Simulation summary

In the lab, unstrained BaTiO3 (tetragonal, P4mm) shows a smallest direct gap of 3.13 eV (single crystal, 298 K, from k^2 extrapolation, optical absorption edge). With GGA-PBE, we obtain for rhombohedral BaTiO3 in R3m (+1.6% biaxial strain in the (10-10) plane, other dimensions held) a theoretical minimum direct band gap of 3.255 eV.
In experiments on BN (hexagonal (layered), P63/mmc), the smallest direct gap is 6.42 eV (film, 300 K, photocurrent excitation spectroscopy). Calculations on boron nitride in P63/mmc (+3.6% (0001) biaxial strain, out-of-plane dimension fixed) with GW (G₀W₀@PBEsol) yield a theoretical minimum direct band gap of 4.846 eV.
Calculations on AgTlI2 in P4/mmm with RPBE yield a theoretical minimum direct band gap of 1.679 eV.
With HSE06@PBE, we obtain for HfGeSi2O8 in Pmmm (at 10 GPa) a theoretical minimum direct band gap of 3.790 eV.
With GW (G₀W₀@PBE), we obtain for Al3PAsSb in Imm2 a theoretical minimum direct band gap of 1.901 eV.
Calculations on BiBa2SbO6 in Fm-3m (under biaxial strain of +1.2% in the (001) plane) with HSE06@PBE yield a theoretical minimum direct band gap of 3.949 eV.
With HSE, we obtain for scandium tantalate in P-4m2 (at 3 GPa) a theoretical minimum direct band gap of 4.444 eV.
With GW (G₀W₀@PBEsol), we obtain for Ti4CoIr3Sb4 in P-43m a theoretical minimum direct band gap of 1.301 eV.
Calculations on Hf2CdMgO6 in R3 (+2.25% [0001]/[11-20] shear strain) with PBE0@PBE yield a theoretical minimum direct band gap of 6.137 eV.
Calculations on reidite (zirconium silicate) in I41/a (under biaxial strain of +1% in the (001) plane) with HSE06@PBE yield a theoretical minimum direct band gap of 6.321 eV.
Calculations on Ga2InP2As in Imm2 with HSE06@PBE yield a theoretical minimum direct band gap of 1.500 eV.
When TaBiBa2O6 (R-3) is measured, the band gap is 3.2 eV (film, 40 nm, optical absorption). With HSE06@PBE, we obtain for TaBiBa2O6 in Pmm2 (under biaxial strain of +4.5% in the (001) plane) a theoretical minimum direct band gap of 2.937 eV.
With r²SCAN, we obtain for magnesium zirconate in Amm2 a theoretical minimum direct band gap of 3.003 eV.
With WC, we obtain for 3C-germanium carbide a theoretical minimum direct band gap of 3.356 eV.
With HSE06@PBE, we obtain for SnZrO4 in P-3m1 (+1.5% (0001) biaxial strain, out-of-plane dimension fixed) a theoretical minimum direct band gap of 3.424 eV.
In the lab, unstrained CdS (wurtzite, P63mc) shows a band gap of 2.5 eV. With PBEsol0, we obtain for cadmium sulphide in P63mc (using the CdSe cell parameters) a theoretical minimum direct band gap of 2.062 eV.